First-principles data

crystal, space group, system, theory, remark, result, measured
rhombohedral Mg2Ta2Ir3, "R-3m, No. 166", "Pt_{Ir} center (11-fold site), on 1 of 12 sublattice sites", hybrid DFT (HSE06), -, "near-Fermi-level density of states (DOS, window half-width ≈ 0.4 eV) 0.249 states/eV per atom", -
monoclinic Y6SiS5, "C2/m, No. 12", "Se_{S} center (site 2 of 3), Se doping level: 20%", DFT (LDA), -, "near-Fermi-level density of states (DOS, window half-width ≈ 0.4 eV) 0.389 states/eV per atom", -
tetragonal Sc2Mn2CSi2, "I4/mmm, No. 139", "C_{Si}^{0} center, 35 atoms per supercell, pure elements as reference", r2SCAN+rVV10, doubtful: it includes the strain energy of another functional's geometry, formation energy E_f 1.67 eV, -
monoclinic SrSeO3, "P2_1/m, No. 11", -, DFT (r2SCAN), -, cell volume per atom 15.4 Å^3/atom, "volume 15.29 Å³/atom (295 K, diffraction)"
hexagonal Mg3Sc3CuGe2, "P-62m, No. 189", -, DFT (r2SCAN), -, cell volume per atom 18.9 Å^3/atom, -
(110) orthorhombic TiSnS2Se2 surface, "Imm2, No. 44", 15.3 Å thin film, PET-OMat-S (machine-learned potential), -, surface energy per unit area 0.21 J/m^2, -
BaTaRhO6, P312, -, SevenNet-0+D3(BJ) (machine-learned potential), -, E_f -2.10 eV/atom, -
cubic V12AlSn3, "Fm-3, No. 202", -, OFR2, -, calculated VBM–CBM gap 0.00 eV, -
monoclinic YSc2H3I6, "Cm, No. 8", -, rVV10, -, cell volume per atom 25.0 Å^3/atom, -
(11-20) trigonal Ag2Cu7 surface, "P-31m, No. 162", 4.6 Å thin film, BEEF-vdW, -, "near-Fermi-level density of states (DOS, window half-width ≈ 0.2 eV) 0.385 states/eV per atom", -
rhombohedral Th2S2SeH2, "R-3m, No. 166", "two-dimensional crystal, 2-layer-thick film", r2SCAN+rVV10, -, conduction-band effective mass 0.66 m_e, -
monoclinic Ru2Ir3Co2, "C2/m, No. 12", -, DFT-PBEsol, -, lowest ω_opt(Γ) (< 0 if imaginary) 98.75 cm⁻¹, -